Task: estimate the DFT (LDA) result for Ni3IrGe2Si2 (Pm) ((001) biaxial strain, ε = +2%).
Answer: V/N 13.1 A^3/atom

Q: What does PET-OMAD-S (machine-learned potential) give for BeO (P42/mnm)?
A: The energy relative to wurtzite is 17.27 meV/atom.

Q: What does DFT (LDA) give for ZrCe2O6 (P-3m1) (remark: doubtful)?
A: The effective mass of electrons is 4.12 m0.

Task: estimate the GW (G0W0 from PBE) result for La2O3 (lanthanum sesquioxide) (P-3m1).
Answer: computed smallest direct gap 5.727 eV
Measurements on La2O3 (C-form, Ia-3) find an optical gap of 5.6 eV (film, onset of strong absorption, UV absorption edge).

Task: estimate the PBE+D3 result for ordered Mg0.5Zn0.5O (Cmmm) ((001) biaxial strain, ε = -1.6%).
Answer: V/N 12.5 A^3/atom

Task: estimate the PET-MAD-S 1.6 (machine-learned potential) result for AlB4N5 (R3m).
Answer: V/N 6.8 A^3/atom

Task: estimate the PBE+D3(BJ) result for α-anhydrous magnesium chloride (R-3m).
Answer: hole conductivity effective mass (directional harmonic mean) 1.284 m0

Q: What does DFT-PBEsol give for NiPdTi2Si4 (Pm) (pressurized to 3 GPa)?
A: The a-axis lattice constant is 4.708 Å, the unit cell dimension b is 3.692 Å, the c is 6.245 Å, the ρ is 5.713 g/cc and the average nearest-neighbor distance is 2.392 Å.

Task: estimate the vdW-DF2 result for Hg3In2S6 (P3m1) (+3% uniaxial strain along [11-20]).
Answer: strain energy Es 1.810 meV/atom and tension-positive uniaxial stress 0.666 GPa

Task: estimate the DFT-PBE result for Pd9Pt2Mn (P-3m1) (remark: doubtful).
Answer: mean density of states in a window of roughly ±0.4 eV centred on EF 1.248 states/eV per atom and spin polarization P close to the Fermi level 2.64 %

Q: What does DFT (r2SCAN) give for ordered Na0.8Li0.2Br (I4/mmm)?
A: The V/N is 25.3 A^3/atom.

Q: What does DFT (LDA) give for monoclinic zirconium(IV) oxide (P21/c) (-1% uniaxial deformation along [001])?
A: The a-axis lattice constant is 5.088 Å, the unit cell dimension b is 5.208 Å, the c is 5.191 Å, the ρ is 6.027 g/cc, the average nearest-neighbor distance is 2.072 Å and the distance from zirconium to the closest atom in its first coordination shell is 2.042 Å.
Measurements on ZrO2 (P21/c) find a = 5.151, b = 5.212, c = 5.317 Å (high-resolution neutron powder diffraction, on the paper's own axes). Measurements on unstrained ZrO2 (monoclinic, P21/c) find a density of 5.83 g/cm³ (theoretical density).

Q: What does DFT-PBEsol give for Zr2BiNaO6 (R3)?
A: The elastic stiffness constant C13 is 66.54 GPa, the elastic stiffness constant C33 is 162.5 GPa, the elastic stiffness constant C44 is 60.99 GPa, the Poisson's ratio from the Hill-averaged bulk and shear moduli is 0.272, the polycrystalline longitudinal sound velocity is 5.603 km/s and the S-wave velocity of the polycrystalline material is 3.134 km/s.

Task: estimate the SevenNet-0 (machine-learned potential) result for SnInZnNi (P3m1).
Answer: V/N 19.5 A^3/atom

Q: What does HSEsol give for a nanosheet of Al3GaIn2S9 (remark: doubtful)?
A: The ionisation energy is 7.85 eV.

Q: What does DFT-PBE give for Co3Nb3GeSi2 (P-6) (remark: doubtful: it includes the strain energy of another functional's geometry)?
A: The formation enthalpy is -0.50 eV/atom.

Task: estimate the PET-OMAD-S (machine-learned potential) result for ordered Hf0.25Zr0.75O2 (P-4m2) (-4.5% biaxial (001) strain at constant perpendicular cell length).
Answer: strain energy Es 90.17 meV/atom and average in-plane stress (σxx + σyy)/2 (tensile > 0) -32.42 GPa

Q: What does DFT-PBEsol give for ordered Zr0.5Ti0.5S2 (I-4m2) ((110) biaxial strain, ε = -1%)?
A: The strain energy Es is 1.149 meV/atom and the average in-plane stress (σxx + σyy)/2 (tensile > 0) is -0.760 GPa.

Q: What does DFT-PBE give for ZrTi3O8 (P2/m) (+3% biaxial strain in the (100) plane, other dimensions held)?
A: The average nearest-neighbor distance is 2.027 Å, the distance from oxygen to the closest atom in its first coordination shell is 2.009 Å and the d_max from O to its first coordination shell is 2.194 Å.

Q: What does DFT-PBEsol give for ordered AlP0.5Sb0.5 (R3m) ((10-10) biaxial strain, ε = -0.5%)?
A: The strain energy Es is 0.536 meV/atom and the average in-plane stress (σxx + σyy)/2 (tensile > 0) is -0.662 GPa.

Task: estimate the HSE06@PBE result for GeCO4 (C2).
Answer: computed E_gap 4.44 eV

Q: What does TPSS give for TiNiGeSi (Pm) (+2% uniaxial strain along [100])?
A: The mean density of states in a window of roughly ±0.2 eV centred on EF is 0.572 states/eV per atom.

Task: estimate the DFT-PBE result for MoZnLa2O6 (R-3).
Answer: mean density of states in a window of roughly ±0.2 eV centred on EF 0.463 states/eV per atom, spin polarization P close to the Fermi level 100 % and maximum atom-resolved spin moment 1.512 Bohr magnetons

Q: What does DFT-PBEsol give for PtRh (R-3m)?
A: The wavenumber of the lowest-lying optical phonon at the Brillouin zone centre (negative if imaginary) is 125.6 cm-1.

Task: estimate the SCAN result for Chevrel-phase TlMo6Se8.
Answer: mean density of states in a window of roughly ±0.4 eV centred on EF 0.452 states/eV per atom

Task: estimate the DFT (r2SCAN) result for ordered PbGe0.25Sn0.75 (P2).
Answer: formation enthalpy 0.14 eV/atom

Task: estimate the r2SCAN+D3(BJ) result for SnBiBr (P3m1).
Answer: ρ 6.659 g/cc, average nearest-neighbor distance 3.042 Å, a-axis lattice constant 4.473 Å, c 5.865 Å and mean distance between the bismuth site and the 3 closest atoms 2.902 Å

Task: estimate the MACE-MPA-0 (machine-learned potential) result for AgYOTe (P3m1) (remark: doubtful: it relaxed to a cell whose proportions differ from the given one's by over 8%; without LO-TO splitting).
Answer: highest optical phonon frequency at Γ 311 cm-1

Q: What does HSE06@PBE give for CaFCl (P63/mmc)?
A: The computed smallest direct gap is 7.166 eV.

Task: estimate the DFT-PBEsol result for SnGeSi2O8 (Imm2).
Answer: V/N 9.4 A^3/atom

Task: estimate the DFT (r2SCAN) result for Sc (scandium) (R-3m) ((0001) biaxial strain, ε = +1%).
Answer: mean density of states in a window of roughly ±0.2 eV centred on EF 1.793 states/eV per atom and ⟨vF⟩ 2.261 10⁵ m/s

Q: What does MACE-MPA-0 (machine-learned potential) give for Al3N2Sb (P3m1) (remark: doubtful: it relaxed to a cell whose proportions differ from the given one's by over 8%)?
A: The formation enthalpy is -0.75 eV/atom.